Calculated properties

Ir7 Ni1 Ta4 [C2/m, monoclinic] (biaxially strained by +2% in the (001) plane) was studied in PET-OMat-S (machine-learned potential), where its average volume per atom equals 15.6 A^3/atom.
rhombohedral BiAlO3 was studied in r2SCAN meta-GGA, where its length of lattice vector a equals 5.372 angstrom, its lattice constant c equals 13.35 angstrom, its crystal density equals 8.476 g/cm^3 and its mean nearest-neighbour distance equals 1.956 angstrom. When it is measured, a = 5.375, c = 13.391 Å (powder) and the density is 8.201 g/cm³ (perovskite, from unit-cell volume).
Hf1 Pt2 Ru2 Sb4 Ti3 [C2, monoclinic] was studied in HSE06 hybrid DFT, where its crystal density equals 9.930 g/cm^3, its mean nearest-neighbour distance equals 2.635 angstrom, its length of lattice vector a equals 13.75 angstrom, its cell length b equals 6.171 angstrom, its lattice constant c equals 6.174 angstrom and its conventional-cell β equals 116.6 deg.
Within SG4, As2 In4 P1 Sb1 [I-4, tetragonal] is found to have an average volume per atom of 28.9 A^3/atom.
ScRuZn2 [I4/mmm] was studied in optB88-vdW, where its formation energy from the elements equals -0.44 eV per atom.
Within r2SCAN meta-GGA, HgBe7S5Se3 [P3m1] is found to have an average volume per atom of 16.7 A^3/atom.
Ag1 Au1 Cd2 Cs2 Se4 [C2/m, monoclinic] was studied in r2SCAN meta-GGA, where its crystal density equals 5.870 g/cm^3, its mean nearest-neighbour distance equals 2.762 angstrom, its length of lattice vector a equals 14.57 angstrom, its cell length b equals 6.641 angstrom, its lattice constant c equals 6.498 angstrom and its conventional-cell β equals 90.04 deg.
Ag1 Cu1 F6 [P312, trigonal] (+1.2% [11-20]/[1-100] shear strain) was studied in SCAN+rVV10 (remark: doubtful: the run may have ended in a false, metastable or unconverged electronic or spin state), where its maximum local spin moment equals 0.000 μB.
Within DFT-LDA, Cu2 Ga1 In1 S3 Se1 [Cm, monoclinic] (remark: doubtful: it includes the strain energy of another functional's geometry) is found to have a formation energy referenced to the I-42m phases of Cu2InGaS4 and Cu2InGaSe4 of 2.473 meV/atom.
Within N12, HfZrAu8 [P4/m] (remark: without LO-TO splitting) is found to have a maximum zone-center phonon frequency (no LO-TO splitting) of 177 cm^-1.
Au1 Ga1 Sr1 Zn2 [I4mm, tetragonal] was studied in r2SCAN+rVV10+SOC, where its formation energy from the elements equals -0.48 eV per atom.
BaMgAuAg [R3m] was studied in r2SCAN meta-GGA, where its in-plane ρλ product equals 13.39 10⁻¹⁶ Ω m² and its out-of-plane (c-axis) ρλ product equals 23.68 10⁻¹⁶ Ω m².
Within r2SCAN meta-GGA, Pt1 Rh2 [P-3m1, trigonal] is found to have an in-plane ρλ product of 3.537 10⁻¹⁶ Ω m² and an out-of-plane (c-axis) ρλ product of 4.260 10⁻¹⁶ Ω m².
Au2SnSSe2 [Cmc21] was studied in DFT-LDA, where its electron band mass equals 0.41 m_0.
Mo2 Pt2 Se7 Te1 [P3m1, trigonal] (keeping the Zr2Pt2Se7Te lattice) was studied in r2SCAN+rVV10, where its frequency of the lowest Γ-point optical mode (negative values denote imaginary frequencies) equals 10.83 cm^-1.
Within PBEsol+D3(BJ), Cs1 F2 I1 [P63/mmc, hexagonal] is found to have a harmonic mean of the directional hole effective masses of 1.732 m_0, an elastic modulus C11 of 21.92 GPa, an elastic modulus C12 of 14.25 GPa, an elastic modulus C13 of 14.66 GPa and an elastic modulus C33 of 20.58 GPa.
Ru5 Si4 Ta1 [P4/mmm, tetragonal] (at 4 GPa) was studied in GGA-PBEsol, where its frequency of the lowest Γ-point optical mode (negative values denote imaginary frequencies) equals 45.74 cm^-1.
Al1 Cu1 In4 Te8 [P-42m, tetragonal] was studied in HISS+SOC, where its frequency of the lowest Γ-point optical mode (negative values denote imaginary frequencies) equals 39.62 cm^-1.
As1 Rh1 Se1 [Pmn21, orthorhombic] was studied in MACE-MPA-0+D3(BJ) (machine-learned potential), where its Γ-point frequency of the computational cell's topmost phonon branch equals 263.9 cm^-1.
Al2 In1 N1 Sb2 [Cm, monoclinic] was studied in BLYP (remark: doubtful: it includes the strain energy of another functional's geometry), where its formation energy from the elements equals -0.32 eV per atom.
Within GGA-PBEsol, ZnCd2HgS3Se [Pm] is found to have a harmonic mean of the directional hole effective masses of 0.161 m_0, an arithmetic mean of the Voigt and Reuss shear moduli of 19.18 GPa, a Young's modulus (Voigt–Reuss–Hill average) of 52.08 GPa, a Γ-point frequency of the computational cell's topmost phonon branch of 294.0 cm^-1, a formation energy referenced to the Amm2 phases of Cd3HgS3Se and Zn3HgS3Se of 14.66 meV/atom and a Hill-averaged Poisson ratio of 0.358.
Be4 Cd1 Te8 Zn3 [P3m1, trigonal] was studied in rSCAN (remark: doubtful: it includes the strain energy of another functional's geometry), where its formation energy from the elements equals -0.47 eV per atom.
Within r2SCAN meta-GGA, Ag1 Al1 Hf1 Pd1 [F-43m, cubic] (at 20 GPa) is found to have a frequency of the lowest Γ-point optical mode (negative values denote imaginary frequencies) of 133.2 cm^-1.
Cs1 Cu1 K4 O2 Se1 [P4/mmm, tetragonal] ([001] axis strained uniaxially by -0.75%) was studied in GGA-PBEsol (remark: doubtful), where its static dielectric constant equals 8.9.
As1 Au1 Ba2 [Fm-3m, cubic] was studied in HSE06 hybrid DFT, where its average volume per atom equals 31.9 A^3/atom.
Within GGA-PBEsol, Ga2 In3 P4 Sb1 [R3m, rhombohedral] ((0001) in-plane biaxial strain of +1.6%, no out-of-plane cell relaxation) (remark: without LO-TO splitting) is found to have a maximum zone-center phonon frequency (no LO-TO splitting) of 343 cm^-1.
Within r2SCAN meta-GGA, Cs4TlBr5 [I4] (+1% biaxial strain in the (001) plane, other dimensions held) is found to have a frequency of the lowest Γ-point optical mode (negative values denote imaginary frequencies) of 28.69 cm^-1, a mean clamped-ion dielectric constant of 2.679, a directionally averaged long-wavelength refractive index of 1.637 and a birefringence (n_e − n_o) of 0.001.
C1 Ge1 Si2 [I-42d, tetragonal] was studied in PBEsol on HSE06 bands with spin–orbit coupling, where its electron mobility (directional average, 300 K) equals 1942 cm² V⁻¹ s⁻¹, its electron mobility in the ab plane at 300 K equals 2736 cm² V⁻¹ s⁻¹, its electron mobility μ_e in the c direction at 300 K equals 355.6 cm² V⁻¹ s⁻¹, its directionally averaged hole mobility at 300 K equals 70.08 cm² V⁻¹ s⁻¹, its hole mobility perpendicular to the c axis at 300 K equals 69.89 cm² V⁻¹ s⁻¹ and its out-of-plane (c-axis) hole mobility at 300 K equals 70.46 cm² V⁻¹ s⁻¹.
Within QSGW, Al1 Li1 S2 [I-42d, tetragonal] is found to have a calculated electronic band gap of 5.73 eV.
In2AlP2Bi [P-3m1] was studied in MS0, where its density of electronic states g(E) within roughly 0.2 eV on either side of the Fermi level equals 0.332 states/eV per atom.
Mg2 S3 Te1 Zn2 [Cm, monoclinic] was studied in TPSSh, where its calculated minimum direct band gap equals 2.034 eV.
Cu3 Ni1 [Pm-3m, cubic] (keeping the Cu3Al lattice) was studied in PBEsol+DMFT, where its calculated electronic band gap equals 0.00 eV. In the lab, unstrained Cu0.75Ni0.25 (alloy, Fm-3m) shows a band gap of 0 eV (metallic, no gap).